DFT results

We ran DFT-r2SCAN on layered hexagonal phase of Al0.83Sc0.17N with a lutetium cation fraction of 16.7%, constrained to stay flat (zero stress, one Al32Sc8Lu8N48 special quasirandom structure (SQS)) (remark: not checked against measurements) and found that its lattice constant a is 3.460 angstrom and its unit-cell dimension along the c axis is 4.378 angstrom. When rock salt Al0.75Sc0.25N with In on 4.17% of the cation sites (stress-free, one quasi-random Al34Sc12In2N48 cell) is calculated with r2SCAN+rVV10 (remark: not checked against measurements), the lattice constant a is 4.200 angstrom. When wurtzite Al0.75Sc0.25N co-doped with Mg (8.33% of cation sites) and Ti (8.33% of cation sites) (zero stress, one Al28Sc12Ti4Mg4N48 special quasirandom structure (SQS)) is calculated with DFT-PBEsol (remark: not checked against measurements), the lattice constant a is 3.279 angstrom and the unit-cell dimension along the c axis is 4.951 angstrom. When perovskite SrSnO3 ((001) film at -3% biaxial strain, space group I4/mcm, pseudocubic axes a ≤ b) is calculated with DFT-PBEsol (remark: not checked against measurements; its symmetry isn't settled), the a is 3.923 angstrom, the unit cell parameter b is 3.923 angstrom, the length of lattice vector c is 4.180 angstrom, the unit-cell volume per formula unit (V/Z) is 64.33 Å^3 and the average inter-octahedral bond angle at the shared anions is 161.1 °. We ran r2SCAN+rVV10 on Gd-doped zinc-blende Al0.67Sc0.33N (16.7% of cations replaced) (zero stress, one Al24Sc16Gd8N48 special quasirandom structure (SQS)) (remark: not checked against measurements) and found that its lattice constant a is 4.684 angstrom. When wurtzite AlN co-doped with Zn (25% of cation sites) and Zr (25% of cation sites) (zero stress, one Al24Zn12Zr12N48 special quasirandom structure (SQS)) is calculated with r2SCAN+rVV10 (remark: not checked against measurements), the lattice constant a is 3.287 angstrom and the unit-cell dimension along the c axis is 5.063 angstrom. When anatase TiO2 ((001) film at -0.5% biaxial strain, space group I41/amd, the ideal anatase cell's axes a ≤ b) is calculated with r2SCAN+rVV10 (remark: not checked against measurements), the a is 3.756 angstrom, the unit cell parameter b is 3.756 angstrom, the length of lattice vector c is 9.600 angstrom and the unit-cell volume per formula unit (V/Z) is 33.86 Å^3. We ran r2SCAN+rVV10 on the (10-10)-oriented 180° domain wall in Al0.500Sc0.500N with the wurtzite structure (zigzag IDB*, single disorder realization, 216 sites) and found that its cell length a (monodomain) is 3.381 angstrom and its c-axis length of the single-domain crystal is 4.825 angstrom. When layered hexagonal phase of AlN with a gadolinium cation fraction of 16.7%, constrained to stay flat (pinned to the wurtzite polymorph's (0001) surface mesh, biaxial in-plane strain of +1%, cation disorder from a single Al40Gd8N48 SQS) is calculated with r2SCAN+rVV10 (remark: not checked against measurements), the lattice constant a is 3.260 angstrom and the unit-cell dimension along the c axis is 4.682 angstrom. We ran DFT (LDA) on polar orthorhombic Hf0.5Zr0.5O2 (Pca2₁) with N on 9.38% of anion sites, charge-compensated by vacancies on 4.69% of O sites (zero stress, one Hf16Zr16O55N6 special quasirandom structure (SQS)) (remark: not checked against measurements; a more distorted form of the stress-free polar phase is lower) and found that its lattice constant a is 5.159 angstrom, its b-axis lattice parameter is 5.033 angstrom and its unit-cell dimension along the c axis is 5.035 angstrom. We ran DFT-HSE06 on hexagonal wurtzite AlN having Zn on 12.5% of its cation sites and compensating vacancies on 4.17% of its N sites (zero stress, one Al42Zn6N46 special quasirandom structure (SQS)) (remark: not checked against measurements) and found that its lattice constant a is 3.135 angstrom and its unit-cell dimension along the c axis is 5.016 angstrom. We ran r2SCAN+rVV10 on wurtzite Al0.75Sc0.25N alloyed with Si at 2.08% of the metal sites and C at 2.08% of the non-metal sites (zero stress, one Al35Sc12SiCN47 special quasirandom structure (SQS)) (remark: not checked against measurements) and found that its lattice constant a is 3.221 angstrom and its unit-cell dimension along the c axis is 4.994 angstrom. We ran r2SCAN+rVV10 on perovskite SrTiO3 ((001) film clamped to the lattice of SrIrO3, space group Ima2, pseudocubic axes a ≤ b) (remark: not checked against measurements) and found that its a is 3.934 angstrom, its unit cell parameter b is 3.934 angstrom, its length of lattice vector c is 3.869 angstrom, its unit-cell volume per formula unit (V/Z) is 59.87 Å^3 and its average inter-octahedral bond angle at the shared anions is 171.5 °. We ran DFT (LDA) on the polar Pca2₁ phase of HfO2 with 6.25 cat.% La and 6.25 cat.% Ta ((001) film, in-plane biaxial strain 0%, a single quasi-random Hf28La2Ta2O64 configuration) (remark: not checked against measurements) and found that its lattice constant a is 5.203 angstrom, its b-axis lattice parameter is 5.017 angstrom and its unit-cell dimension along the c axis is 5.034 angstrom. In experiments on NbC (Fm-3m), a = 4.44 Å (NaCl type). We ran DFT-r2SCAN on NbC (Fm-3m) and found that its a is 4.482 angstrom and its enthalpy of formation (against diamond) is -0.7 eV atom⁻¹. We ran DFT-PBEsol on polar orthorhombic (Pca21) ZrO2 with Cr on 12.5% of the cation sites and compensating vacancies on 3.12% of the O sites (zero stress, one Zr28Cr4O62 special quasirandom structure (SQS)) (remark: not checked against measurements) and found that its lattice constant a is 5.222 angstrom, its b-axis lattice parameter is 5.019 angstrom and its unit-cell dimension along the c axis is 5.063 angstrom. When polar orthorhombic (Pca21) ZrO2 with Gd on 12.5% of the cation sites and compensating vacancies on 3.12% of the O sites ((001) film, in-plane biaxial strain 0%, a single quasi-random Zr28Gd4O62 configuration) is calculated with DFT-PBEsol (remark: not checked against measurements; a more distorted form of the stress-free polar phase is lower), the lattice constant a is 5.279 angstrom, the b-axis lattice parameter is 5.099 angstrom and the unit-cell dimension along the c axis is 5.153 angstrom. We ran DFT-r2SCAN on polar orthorhombic (Pca21) ZrO2 with Sc on 6.25% of the cation sites and compensating vacancies on 1.56% of the O sites ((111) film at 0% biaxial strain, one quasi-random Zr30Sc2O63 cell) (remark: not checked against measurements) and found that its lattice constant a is 5.272 angstrom, its b-axis lattice parameter is 5.066 angstrom and its unit-cell dimension along the c axis is 5.115 angstrom. In experiments on Mo3Al2C (P4132), a = 6.864 Å (single crystal, 300 K). When Mo3Al2C (P4132, #213) is calculated with DFT-r2SCAN, the a is 6.853 angstrom. When the 4-formula-unit SrTiO3 perovskite supercell with 1 Na substituted for Sr and 1 F for O (lowest-energy config. found, stress = 0, SG Cm, pseudocubic a ≤ b ≤ c) is calculated with DFT-PBEsol (remark: not checked against measurements; its symmetry isn't settled), the a is 3.851 angstrom, the unit cell parameter b is 3.899 angstrom, the length of lattice vector c is 3.908 angstrom, the unit-cell volume per formula unit (V/Z) is 58.69 Å^3, the average inter-octahedral bond angle at the shared anions is 167.1 ° and the maximum deviation of the cell angles from 90° is 0.2 °. We ran DFT-r2SCAN on Mg+Ta co-substituted rocksalt AlN (cation-site fractions: 33.3% Mg, 16.7% Ta) (zero stress, one Al24Mg16Ta8N48 special quasirandom structure (SQS)) (remark: not checked against measurements) and found that its lattice constant a is 4.219 angstrom. Experimentally, CaPdAl (Pbcm) has a = 5.75, b = 7.792, c = 5.62 Å (X-ray diffraction, on the paper's own axes). When CaPdAl (Pbcm, #57) (c < a < b setting) is calculated with DFT-r2SCAN, the a is 5.709 angstrom, the unit-cell parameter b is 7.866 angstrom and the length of lattice vector c is 5.574 angstrom. When cation–anion codoped Pca2₁ HfO2 (Gd on 3.12% of cation sites, F on 1.56% of anion sites) (zero stress, one Hf31GdO63F special quasirandom structure (SQS)) is calculated with DFT-PBEsol (remark: not checked against measurements), the lattice constant a is 5.239 angstrom, the b-axis lattice parameter is 5.031 angstrom and the unit-cell dimension along the c axis is 5.057 angstrom. Measurements on VB2 (P6/mmm) find a = 2.98, c = 3.05 Å (diffraction). When hexagonal VB2 is calculated with RPBE, the a is 3.0118 angstrom and the length of lattice vector c is 3.0479 angstrom. When wurtzite GaN with Ca on 12.5% of the cation sites and Ti on 12.5% of the cation sites (stress-free, one quasi-random Ga36Ca6Ti6N48 cell) is calculated with r2SCAN+rVV10 (remark: not checked against measurements), the lattice constant a is 3.273 angstrom and the unit-cell dimension along the c axis is 5.218 angstrom. When wurtzite-structure GaN with 8.33% of its cation sites occupied by In ((0001) film, in-plane biaxial strain 0%, a single quasi-random Ga44In4N48 configuration) is calculated with DFT-r2SCAN (remark: not checked against measurements), the lattice constant a is 3.214 angstrom and the unit-cell dimension along the c axis is 5.229 angstrom. We ran DFT-PBEsol on cation–anion codoped Pca2₁ ZrO2 (Ga on 3.12% of cation sites, F on 1.56% of anion sites) (zero stress, one Zr31GaO63F special quasirandom structure (SQS)) (remark: not checked against measurements) and found that its lattice constant a is 5.260 angstrom, its b-axis lattice parameter is 5.047 angstrom and its unit-cell dimension along the c axis is 5.068 angstrom. We ran DFT (LDA) on the Ruddlesden-Popper phase Ca2HfO4 ((001) epilayer with +2% biaxial strain, Pbca structure, axes follow the ideal RP unit cell, labeled so that a ≤ b) (remark: not checked against measurements) and found that its a is 4.062 angstrom, its unit cell parameter b is 4.062 angstrom, its length of lattice vector c is 11.435 angstrom, its unit-cell volume per formula unit (V/Z) is 94.32 Å^3 and its average inter-octahedral bond angle at the shared anions is 148.9 °. As measured, GaAs (F-43m) has a = 5.65 Å (unstrained). When GaAs is calculated with DFT-PBEsol, the a is 5.683 angstrom. When layered hexagonal phase of AlN with an indium cation fraction of 4.17%, constrained to stay flat (zero stress, one Al46In2N48 special quasirandom structure (SQS)) is calculated with DFT-PBEsol (remark: not checked against measurements), the lattice constant a is 3.317 angstrom and the unit-cell dimension along the c axis is 4.192 angstrom. We ran r2SCAN+rVV10 on wurtzite AlN with Mg on 16.7% of the cation sites and Hf on 16.7% of the cation sites ((0001) film at -3% biaxial strain, one quasi-random Al32Mg8Hf8N48 cell) (remark: not checked against measurements) and found that its lattice constant a is 3.139 angstrom and its unit-cell dimension along the c axis is 5.174 angstrom. We ran r2SCAN+rVV10 on wurtzite-structure BeO with 4.17% of its cation sites occupied by Zn (zero stress, one Be46Zn2O48 special quasirandom structure (SQS)) (remark: not checked against measurements) and found that its lattice constant a is 2.710 angstrom and its unit-cell dimension along the c axis is 4.403 angstrom.